{"compound": "InAl₃AsPSb₂", "space_group": "No. 24", "method": "MACE-MPA-0 (machine-learned potential)", "ΔH_f [eV per atom]": -0.25}
{"compound": "LuGaB2O6", "space_group": "R-3", "system": "+3% biaxial strain in the (0001) plane", "method": "rSCAN", "conduction-band effective mass [mₑ]": 0.56}
{"compound": "C₆H₂F₄O₂", "space_group": "No. 14", "system": "biaxial ε_∥ = +2%, (010) plane", "method": "r2SCAN+D3(BJ)", "frequency of the lowest Γ-point optical mode (negative values denote imaginary frequencies) [cm^-1]": 42.08}
{"compound": "Y₅Cu₄Ga", "space_group": "No. 123", "system": "[001] axis strained uniaxially by -1.2%", "method": "r2SCAN", "average transverse strain [%]": 0.328}
{"compound": "HfMoSi", "space_group": "No. 189", "method": "PET-OMat-S (machine-learned potential)", "bulk modulus B_0 [GPa]": 181}
{"compound": "Pb3ZnSe3Te", "space_group": "Pmm2", "method": "PBEsol", "remark": "doubtful: the gap is so narrow that the bands may be inverted", "conduction-band effective mass [mₑ]": 0.43}
{"compound": "niobium disulfide", "space_group": "No. 187", "lab value": "NbS2 (P-6m2): a = 3.31 Å (film, 1 layer); NbS2 (rhombohedral, R3m): density 4.4 g/cm³ (298 K)", "method": "r2SCAN+D3(BJ)", "volumetric mass density [g/cc]": 4.511, "average nearest-neighbor distance [angstrom]": 2.470, "cell parameter a [angstrom]": 3.331, "unit-cell edge length c [angstrom]": 24.06, "mean bond length between the S site and its 3 nearest neighbours [angstrom]": 2.470}
{"compound": "Si₃CO₈", "space_group": "No. 5", "method": "DD-PBE0", "calculated bandgap energy [eV]": 10.78}